Calculated properties

According to PBE, Nb3Ru2N5 in R-3m has an electronic DOS in a window of about ±0.2 eV centered on the Fermi energy of 0.325 states/eV per atom. At the r2SCAN+D3(BJ) level, Hf2CSe2 in I4/mmm shows a formation enthalpy of -0.95 eV/atom. According to TPSS, a 2D sheet of nickel bromide (in the unit cell of NiCl2) has a magnetization M of 0.67 μ_B/atom. According to PBE, Er6Ni2Sn in Immm has a length of lattice vector a of 9.192 Å, a b of 9.579 Å and a lattice constant c of 10.07 Å. At the PBEsol level, TaNbN2 in Fdd2 shows a ρ of 11.78 g/cm3, a mean nearest-neighbor separation of 2.208 Å, a length of lattice vector a of 5.858 Å, a b of 11.45 Å and a lattice constant c of 10.15 Å. According to PBE, GaInN2 in R3m ((0001)-plane biaxial strain: -2.4%) has a strain energy E_s of 15.41 meV atom⁻¹ and an avg. in-plane stress (+ = tension) of -7.599 GPa. At the PBE level, sodium chromite in C2/m (under +1.12% shear between [010] and [001]) shows a largest local spin magnetic moment μ_spin of 2.733 μB, a strain energy E_s of 0.227 meV atom⁻¹ and a σ_shear of 0.632 GPa. At the PBE level, Al2Ga3Sb2As3 in Imm2 shows a calculated band gap E_g of 0.31 eV. According to PBEsol, Zr2SrBaO6 in Pmm2 (uniaxial [010] strain of -1.5%, laterally clamped) has a mean nearest-neighbor separation of 2.197 Å, a shortest center-to-vertex distance in the Sr coordination polyhedron of 2.705 Å and a longest Sr–X distance (X = first-shell neighbor) of 3.204 Å. According to HSEsol, LaAlO3 in R3 has a calculated min. direct gap of 5.686 eV. Experiment gives LaAlO3 (rhombohedral perovskite, R-3c) a band gap of 5.5 eV (single crystal, 300 K, VUV optical absorption). According to PBEsol, a 2D sheet of GeBi2Te4 (uniaxial strain ε_yy = -0.5%, y in-plane and ⊥ shortest lattice vector) (remark: doubtful) has an electron affinity of 4.39 eV. At the PBEsol level, AlIn2P2As in Cm shows a calculated band gap E_g of 0.87 eV.